DFT results

According to r2SCAN, BaNi2Si2 (Cmcm) has a volume per atom of 19.7 Å³ per atom. In the lab, it shows a volume of 19.70 Å³/atom (diffraction).